Calculations on spinel MgIn$_2$Se$_4$ with r²SCAN yield a lattice constant a of 11.34 Å, a density of 5.197 g/cm³ and a mean distance to the nearest neighbour of 2.640 Å.
Calculations on CsNaPdH$_2$ (I4mm) ((001) plane strained biaxially by -1.5%) with r²SCAN yield a lattice constant a of 3.879 Å, a lattice constant c of 14.58 Å, a density of 4.000 g/cm³, a mean distance to the nearest neighbour of 2.144 Å, a shortest distance from H to its first shell of neighbours of 1.666 Å and a longest distance from H to its first shell of neighbours of 1.679 Å.
With PBEsol, we obtain for Ti$_3$RhCo$_2$ (P4/mmm) a lattice constant a of 2.942 Å, a lattice constant c of 9.189 Å, a density of 7.607 g/cm³, a mean distance to the nearest neighbour of 2.562 Å and a mean distance from Co to its 8 nearest neighbours of 2.548 Å.
When LiHg (Pm-3m) is measured, a = 3.287 Å (CsCl type). With PBEsol, we obtain for CsCl-type LiHg (Pm$\bar{3}$m) a lattice constant a of 3.263 Å, a density of 9.921 g/cm³ and a mean distance to the nearest neighbour of 2.826 Å.
With HSE06, we obtain for Sr2CaBN3 (P4/mmm) a lattice constant a of 3.709 Å, a lattice constant c of 8.459 Å, a density of 3.827 g/cm³ and a mean distance to the nearest neighbour of 1.978 Å.
With r²SCAN, we obtain for ScNiF$_6$ (R$\bar{3}$) a lattice constant a of 5.149 Å, a lattice constant c of 13.53 Å, a density of 3.489 g/cm³, a mean distance to the nearest neighbour of 1.909 Å, a shortest distance from Sc to its first shell of neighbours of 2.019 Å and a longest distance from Sc to its first shell of neighbours of 2.019 Å.
In the lab, La2NBi (P4/nmm) shows a = 4.806, c = 9.483 Å. Calculations on La$_2$NBi (P4/nmm) with PBEsol yield a lattice constant a of 4.771 Å, a lattice constant c of 9.416 Å, a density of 7.761 g/cm³ and a mean distance to the nearest neighbour of 2.601 Å.
Calculations on Zr$_2$Sn$_2$PtS$_{10}$ (P$\bar{3}$m1) (P = 1 GPa) with r²SCAN+D3(BJ) yield a lattice constant a of 3.624 Å, a lattice constant c of 28.09 Å, a density of 4.863 g/cm³, a mean distance to the nearest neighbour of 2.523 Å, a shortest distance from Sn to its first shell of neighbours of 2.556 Å and a longest distance from Sn to its first shell of neighbours of 2.557 Å.